Computed values

Task: estimate the r2SCAN result for the neutral point defect V_Mg (next to 2 Bi, 4 Mg and 6 Sn) in Mg6Sn5Bi (C2/m, monoclinic) (24-atom simulation cell).
Answer: density of electronic states g(E) within roughly 0.4 eV on either side of the Fermi level 0.377 states/eV per atom

Q: What does r2SCAN give for the (11-20) surface of PbVAsO6 (P312) (10.0 Å film)?
A: The CBM depth below vacuum is 5.5 eV.

Q: What does r2SCAN give for the (100) surface of BaMgBiF (P4/nmm) (7.0 Å film)?
A: The E_surf is 0.7 J m⁻².

Task: estimate the PBEsol result for the (100) surface of Sc2Ni2Si (Immm) (3.9 Å film).
Answer: density of electronic states g(E) within roughly 0.2 eV on either side of the Fermi level 0.919 states/eV per atom

Task: estimate the r2SCAN result for the neutral point defect V_Ba (9-fold site) in Ba3Ti2S7 (I4/mmm, tetragonal) (24-atom simulation cell).
Answer: avg. 1NN radial relaxation around the defect (+ outward, − inward) 0.032 Å and largest displacement of a host atom 0.187 Å

Task: estimate the PBEsol result for the (100) surface of BaNd2CoO5 (Immm) (3.7 Å film).
Answer: ⟨d_NN⟩ 2.163 Å, separation of the film's two opposite outermost atomic planes 2.868 Å and shortest interatomic distance 1.969 Å

Task: estimate the HSE06 result for the neutral point defect V_S (2-fold site) in bismuth sulfide (P-1, triclinic) (30-atom simulation cell).
Answer: calculated HOMO-LUMO energy gap ΔE_HL 0.686 eV

Q: What does HSE06 give for a neutral Cs vacancy in CsTe4 (P21/c) (40-atom cell)?
A: The calculated width of the largest electronic gap close to E_F is 0.824 eV and the calculated HOMO-LUMO energy gap ΔE_HL is 0.000 eV.

Task: estimate the r2SCAN result for the point defect Mg_Zn (next to 2 Cu and 10 Zn) in CuZn8 (I4/mmm, tetragonal) (1/24 substitution).
Answer: a-axis length 8.105 Å, c-axis lattice parameter 3.822 Å, average distance from the dopant site to its 12 nearest neighbors 2.737 Å and relative variation of the volume per atom 1.405 %

Q: What does HISS give for TmNiSb (F-43m)?
A: The calculated bandgap energy is 0.0 eV.
In experiments on it, the band gap is 0.26 eV (polycrystal, 97% dense, Arrhenius fit of the intrinsic resistivity above 750 K).

Q: What does PBEsol give for InGaAl3Sb5 (Cm, monoclinic)?
A: The V/N is 30 Å^3/atom.

Task: estimate the PBEsol result for the point defect P_Se in KCuSe (P6_3/mmc, hexagonal) (1/8 substitution).
Answer: substitutional energy 1.1 eV

Q: What does HISS give for the potassium monophosphide (100) surface (P2_12_12_1, orthorhombic) (9.0-Å-thick slab)?
A: The CBM depth below vacuum is 2.4 eV.

Task: estimate the LDA result for the IrTe5 (010) surface (C2/m, monoclinic) (10.2-Å-thick slab).
Answer: work function Φ 4.9 eV

Task: estimate the PBEsol result for V6Co5Ir (Immm, orthorhombic).
Answer: net magnetization 0.9 μB/atom

Q: What does PBEsol give for the (100) surface of CrFe2Rh (I4/mmm) (5.4 Å film) (remark: doubtful)?
A: The ⟨d_NN⟩ is 2.474 Å, the separation of the film's two opposite outermost atomic planes is 3.515 Å and the shortest interatomic distance is 2.441 Å.

Task: estimate the PBEsol result for the point defect Se_O (site 3 of 3) in CaNb3O6 (Immm, orthorhombic) (1/24 substitution).
Answer: density of electronic states g(E) within roughly 0.4 eV on either side of the Fermi level 0.338 states/eV per atom

Task: estimate the HSE06 result for a slab model of the (101) surface of Pd2AgCu3 (approx. thickness: 8 Å, orientation: {310} (parent cubic basis), substitution: Au for outermost Cu).
Answer: work function Φ 4.6 eV

Task: estimate the PBEsol result for the GeSi2 (110) surface (I4_1/amd, tetragonal) (6.9 Å slab, dangling bonds saturated with H).
Answer: ionization potential 5.1 eV

Q: What does r2SCAN give for Cs2KRbIn4O4 (P1, triclinic)?
A: The ΔH_f is -1.3 eV atom⁻¹.

Q: What does Stillinger-Weber (force field) give for Cd5HgS5Se (Pm, monoclinic)?
A: The G_Hill is 36.55 GPa, the isotropic Young's modulus in the Voigt–Reuss–Hill (VRH) scheme is 91.23 GPa, the maximum zone-centre phonon frequency ω_max of the modelled cell is 375.2 cm⁻¹, the Cd6S5Se–Hg6S5Se mixing energy (R3m endmembers as reference) is 1.163 meV atom⁻¹, the Poisson's ratio ν_H in the Hill approximation is 0.248 and the isotropic aggregate V_P is 4.466 km s⁻¹.

Task: estimate the r2SCAN result for Ca2Nb2O7 (C2/m).
Answer: a-axis length 6.792 Å, length of lattice vector b 9.643 Å and c-axis lattice parameter 5.472 Å

Task: estimate the PBEsol result for a neutral Ag vacancy (next to 9 Ag and 3 Cu) in Ag2Cu2Al3 (R3m) (28-atom cell, from the pure elements).
Answer: formation energy E_f 1.0 eV

Q: What does HSE06+D3(BJ) give for an atomically thin sheet of BiSbSe3 (Pmn2_1, orthorhombic) (thickness of 3 layers)?
A: The average electron effective mass is 0.24 m0.